{"compound": "calcium disulfide (CaS2)", "space_group": "C2/c", "method": "mBEEF", "volume [Å³/atom]": 23.2}
{"compound": "In3CuLa4", "space_group": "Pmm2", "method": "DFT (r2SCAN)", "volume [Å³/atom]": 31.1}
{"compound": "InGa2P3", "space_group": "I-4m2", "system": "-1.2% biaxial strain in the (001) plane", "method": "DFT-PBEsol", "volume [Å³/atom]": 21.5}
{"compound": "HfRhBi", "space_group": "F-43m", "method": "DFT (r2SCAN)", "volume [Å³/atom]": 21.6}
{"compound": "ordered Rb2Se0.5Te0.5", "space_group": "P4/mmm", "method": "PET-MAD-S 1.6 (machine-learned potential)", "volume [Å³/atom]": 47.2}
{"compound": "RuTiCN", "space_group": "Amm2", "method": "hybrid DFT (HSE06)", "volume [Å³/atom]": 9.7}
{"compound": "AlRu3Ti2", "space_group": "P4/mmm", "system": "+3.6% isotropic strain within the (001) plane", "method": "MS-B86bl", "volume [Å³/atom]": 14.8}
{"compound": "PtNiZn2Y2Ge4", "space_group": "C222", "method": "DFT (r2SCAN)", "volume [Å³/atom]": 17.4}
{"compound": "Bi2Te3-type indium(III) telluride", "system": "[0001] axis strained uniaxially by +2.4%", "method": "rVV10", "volume [Å³/atom]": 32.6, "experiment": "unstrained In2Te3 (F-43m): volume 35.18 Å³/atom (diffraction)"}
{"compound": "Ti3Si", "space_group": "I4/mmm", "method": "PET-OMat-S (machine-learned potential)", "volume [Å³/atom]": 15.7}
{"compound": "CdHg2MgS4", "space_group": "Cm", "method": "DFT-PBEsol", "volume [Å³/atom]": 24.4}
{"compound": "lead metaniobate (PbNb2O6)", "space_group": "C2/m", "system": "+1.5% isotropic strain within the (001) plane", "method": "hybrid DFT (HSE06)", "volume [Å³/atom]": 15.1, "experiment": "unstrained PbNb2O6 (R3m): volume 13.62 Å³/atom (diffraction)"}
{"compound": "NbTiSi4", "space_group": "P-1", "method": "DFT (r2SCAN)", "volume [Å³/atom]": 14.6}
{"compound": "Ni2Al", "space_group": "I4/mmm", "method": "BLYP", "volume [Å³/atom]": 12.1}
{"compound": "AlGa4TlP6", "space_group": "P3m1", "method": "HISS", "volume [Å³/atom]": 21.0}
{"compound": "SnIn4O8", "space_group": "C2/m", "system": "[001] axis strained uniaxially by -1.6%", "method": "MACE-MPA-0 (machine-learned potential)", "volume [Å³/atom]": 15.0}